Calculated properties

KNaNiF4 in Fmm2, at 2.5 GPa by PET-OMat-S (machine-learned potential) → volume 13.9 Å³ per atom
Ba2FeTaO6 in P4/mmm by GGA-PBEsol → volume 13.2 Å³ per atom
Cd4CoSe5 in R3m, no. 160, at 2 GPa by DFT-LDA → volume 24.8 Å³ per atom
YbSnWO6 in P4mm, no. 99, at 6 GPa by GGA-PBEsol → volume 12.9 Å³ per atom
Sr2RuSnO6 in C2/m by GGA-PBE → volume 13.1 Å³ per atom
B2 CoFe by EAM (force field) → volume 11.4 Å³ per atom; vs measured: volume = 11.66 Å³/atom (diffraction)
WMo in R3, no. 146, -2.4% biaxial strain in the (10-10) plane by GGA-PBEsol → volume 15.4 Å³ per atom
HfW3Mo2N6 in C2/m, -3.6% biaxial strain in the (001) plane by SevenNet-0 (machine-learned potential) → volume 9.8 Å³ per atom
CaPb3 in Pm-3m by r²SCAN → volume 29.6 Å³ per atom; vs measured: volume = 29.25 Å³/atom (diffraction)
CdZn4Se5 in I-4m2, no. 119 by PET-MAD-S 1.6 (machine-learned potential) → volume 23.9 Å³ per atom
PdPt2Te3 in Cmc2_1, no. 36, -2% biaxial strain in the (001) plane by GGA-PBE → volume 22.0 Å³ per atom
Nb2TiWO8 in Cm by PET-OMat-S (machine-learned potential) → volume 14.0 Å³ per atom
SnSi4C5 in P3m1, no. 156 by GFN1-xTB (tight binding) → volume 11.6 Å³ per atom
SnSiO4 in I4_1md, no. 109 by GGA-PBEsol → volume 10.0 Å³ per atom
Cs2Pt3S2Se2 in Fmm2, +1.5% uniaxial strain along [100] by GGA-PBEsol → volume 27.6 Å³ per atom
Na2H3CO4F in P21/m by GGA-PBEsol → volume 9.8 Å³ per atom
NbWAsP3 in Cm, no. 8, +1.2% biaxial strain in the (001) plane by PET-OMAD-S (machine-learned potential) → volume 15.8 Å³ per atom
SnGeCS in R3m, no. 160, at 4 GPa by GGA-PBEsol → volume 17.9 Å³ per atom
rock-salt sodium fluoride, +1% biaxial strain in the (111) plane by GGA-PBE → volume 13.1 Å³ per atom; vs measured: unstrained NaF (Fm-3m): volume = 12.49 Å³/atom (341 K, diffraction)
La2CoHfO6 in Fm-3m, no. 225 by GGA-PBE (remark: not the ground state) → volume 13.2 Å³ per atom
Hf2Si3C5 in P3m1, no. 156, +1% biaxial strain in the (11-20) plane by GGA-PBEsol → volume 12.6 Å³ per atom
eta-MgZn2 in P63/mmc by PET-OMAD-S (machine-learned potential) → volume 15.9 Å³ per atom; vs measured: volume = 16.23 Å³/atom (diffraction)
Cd3Hg2Zn2Te7 in R3m, +0.75% biaxial strain in the (0001) plane by Stillinger-Weber (force field) → volume 32.4 Å³ per atom
InAlSb2 in P3m1 by DFT-LDA → volume 30.6 Å³ per atom
Hf2ZrTiO8 in I-42m, no. 121, -2% uniaxial strain along [110] by r²SCAN → volume 10.9 Å³ per atom
AuCu3-type LaPd3 by GGA-PBE → volume 19.2 Å³ per atom; vs measured: volume = 18.89 Å³/atom (diffraction)
GaIn2As3 in Cmcm, at 6 GPa by AM05 → volume 20.3 Å³ per atom
NiAs-type zirconium monotelluride by GGA-PBE → volume 24.2 Å³ per atom; vs measured: volume = 22.75 Å³/atom (diffraction)
aluminum (Al) in I4/mmm, no. 139 by GGA-PBEsol (remark: doubtful) → volume 18.3 Å³ per atom; vs measured: Al (Fm-3m): volume = 16.41 Å³/atom (diffraction)
In3Ga2As5 in R3m, no. 160, +1.6% biaxial strain in the (11-20) plane by GGA-PBEsol → volume 26.6 Å³ per atom
RhCuAl in P3m1 by GGA-PBEsol → volume 13.2 Å³ per atom
magnesium aluminate spinel in Fd-3m, no. 227 by MACE-MPA-0 (machine-learned potential) → volume 9.7 Å³ per atom; vs measured: volume = 9.45 Å³/atom (diffraction)